Calculated properties

formula	space group	case	theory	remark	result	experimental value
Hf2Sb3Te	P4/nmm	-	r²SCAN+rVV10	-	energy of formation -0.50 eV/atom	-
tetragonal Ru2 Sb1 Ti1	No. 139	-	r²SCAN+rVV10	-	theoretical band gap 0.00 eV	-
K2LiP	P63/mmc	(0001) surface	r²SCAN+rVV10	-	semilocal ionisation energy 1.72 eV; semilocal electron affinity 0.63 eV	-
cubic In8 O8 Pt1	No. 225	-	DFT-r2SCAN	-	net moment 0.00 μB/atom	-
monoclinic F4 Ga1 Na1	No. 5	-	DFT-r2SCAN	-	energy above competing phases 29 meV/atom	-
FeSi-type OsSi	-	(110) slab	DFT-r2SCAN	-	surface energy 2.41 J/m2	-
AlN: AlN with 1 C and 3 O added, and 1 Al and 2 N removed, in charge state −1, structure 5c9ffa	-	-	PBEsol	-	energy from the start -7.35 eV	-
orthorhombic F8 Th1 Ti1	No. 38	-	r²SCAN+rVV10	-	density 4.63 g/cm³; energy above competing phases 45 meV/atom; cohesive energy 5.84 eV/atom	-
rhombohedral In1 La1 O2	No. 166	-	DFT-r2SCAN	-	energy of formation -2.34 eV/atom	-
hexagonal Cu1 Rb1 Te1	No. 194	-	DFT-HSE06	-	theoretical band gap 1.59 eV	-
CaMg2N2	P-3m1	-	DFT-HSE06	-	theoretical band gap 3.26 eV	band gap = 3.2 eV (trigonal P-3m1, powder, 300 K, diffuse reflectance)
orthorhombic Ge2 Ru1 Th1	No. 63	-	DFT-r2SCAN	-	theoretical band gap 0.00 eV	-
Ba3Ta5N10	C2/m	-	DFT-PBE	-	volume 15.4 Å³/atom	-
HgFe12O13Cl12	P-1	-	r²SCAN+U+rVV10	-	density 3.51 g/cm³; energy above competing phases 36 meV/atom	-
GeO2 grown in a hydrogen ambient (10^0 bar, 1200 °C, anion share 1) with Al at a doping level of 10^15 cm⁻³ and given a post-growth anneal at 1000 °C	-	-	r²SCAN	hydrogen from H2 or its compound with the anion, whichever gives it the lower chemical potential	Fermi level at 300 K 0.275 eV; acceptor level 0.112 eV; log10 of the solubility per cm³ 20.74; supersaturation -2.68 eV	-
tetragonal Cs1 Os4 P4 Th1	No. 123	-	DFT-PBE	-	energy of formation -0.54 eV/atom	-
rhombohedral C2 Mg4 Ti3	No. 166	-	DFT-r2SCAN	-	volume 16.4 Å³/atom	-
Pt–BeTe–GaAs(110) heterostructure with 3 atomic planes of BeTe	-	-	PBE	-	electron barrier 1.21 eV; log10 of the density of mid-gap states 13.11 per eV and cm²	-
beta-LiGaO2	-	-	r²SCAN+rVV10	-	hole mass in the heaviest direction 4.21 mₑ; holes' distance to the next band at their edge 0.09 eV; electrons' least distance to the next band, among the states near their edge 3.17 eV; holes' least distance to the next band, among the states near their edge 0.01 eV; distance from the electrons' edge to the other spin's 0.00 eV; distance from the holes' edge to the other spin's 0.00 eV	-
hexagonal ordered Sc0.5Al0.5N	No. 186	-	DFT-HSE06	-	volume 11.3 Å³/atom	-
Ru/Co3/Cu2 (ε = +1.1%)	-	-	DFT-PBEsol	-	strain energy of magnet and cap 2.45 J/m²	-
Ag11Sb	Cmcm	-	DFT-r2SCAN	-	volume 18.0 Å³/atom	-
tetragonal Bi1 O2 Tl1	No. 82	-	DFT-HSE06	-	theoretical band gap 2.91 eV	-
CuScTe2	I-42d	-	DFT-r2SCAN	-	density 4.97 g/cm³; energy above competing phases 180 meV/atom; cohesive energy 3.87 eV/atom	-
CuCr2O7	C2/c	-	r²SCAN+U	the magnetic order is undecided	largest atomic moment 0.66 μB; magnetisation 0.00 T; lead of parallel spins over the best other order 0.0 meV per magnetic atom	-
triclinic O36 Sn13 Zr5	No. 2	-	mBJ	-	theoretical excess of the least direct gap over the band gap in mBJ 0.00 eV	-
cubic F6 Rb2 Si1	No. 225	-	DFT-r2SCAN	-	energy of formation -3.42 eV/atom	formation enthalpy = -678.4 kcal/mol (298 K)
orthorhombic As2 Cs2 Pt1	No. 63	-	DFT-HSE06	-	theoretical least direct gap 1.78 eV	-
NpCoSb2	P4/nmm	-	DFT-r2SCAN	-	density 9.78 g/cm³; energy above competing phases 1 meV/atom; cohesive energy 4.07 eV/atom; states at Fermi level 0.48 per eV per atom	-
lithium-doped CuI with a dopant concentration of 10^19 cm⁻³, grown at 150 °C and anion share 0.85	-	-	HSE (33% exact exchange) defect energies in mass action	-	log10 of the holes per cm³ 20.17; log10 of the solubility per cm³ 20.00; supersaturation -0.0840 eV	-
orthorhombic Br1 I1 Te2 Zr2	No. 31	-	r²SCAN+rVV10	-	density 5.78 g/cm³; energy above competing phases 53 meV/atom; cohesive energy 4.47 eV/atom; states at Fermi level 0.41 per eV per atom	-
rhombohedral Au1 Bi2 Te5	No. 166	-	r²SCAN+rVV10	-	density 8.50 g/cm³; energy above competing phases 80 meV/atom; cohesive energy 2.79 eV/atom; states at Fermi level 0.55 per eV per atom	-